DFT results

LDA gives Pt4Cd3Al (space group #139) a volume of 15.7 Å³ per atom.
PBEsol predicts that Ti3Nb3Ge4 (space group Amm2) (-2% biaxial strain in the (001) plane) has a volume of 15.5 Å³ per atom.
PBEsol gives ordered Mn2FeIn0.5Ga0.5 (space group #47) a volume of 12.5 Å³ per atom.
HSE06 predicts that Sc2FeGa4Sn2 (space group #139) has a volume of 18.9 Å³ per atom.
mBEEF predicts that MoNbC2 (space group P-6m2) (at 5 GPa) has a volume of 10.3 Å³ per atom.
PET-OMat-S (machine-learned potential) gives TiCoGe (space group #189) (5 GPa) a volume of 13.4 Å³ per atom.
r2SCAN+rVV10 gives C7H8S (space group #4) (2 GPa) a volume of 9.0 Å³ per atom.
SevenNet-0 (machine-learned potential) predicts that TaRh3 (space group P63/mmc) has a volume of 14.9 Å³ per atom. Measurements on TaRh3 (Pm-3m) find a volume of 14.38 Å³/atom (diffraction).
vdW-DF2 gives Mg7In (space group #187) a volume of 23.4 Å³ per atom.
vdW-DF2 predicts that Cd3STe2 (space group Imm2) has a volume of 35.3 Å³ per atom.
SG4 predicts that La3Ir7Pd2 (space group #166) has a volume of 18.0 Å³ per atom.
r2SCAN predicts that AuGeSb (space group #198) has a volume of 22.2 Å³ per atom.
r2SCAN predicts that Ga3NP2 (space group #156) has a volume of 17.2 Å³ per atom.
vdW-DF-C09 predicts that MgSc2Ir (space group #123) has a volume of 19.9 Å³ per atom.
PBEsol gives BaTaRhO6 (space group #149) a volume of 15.1 Å³ per atom.
r2SCAN predicts that B5Al2As3Sb4 (space group #160) has a volume of 18.9 Å³ per atom.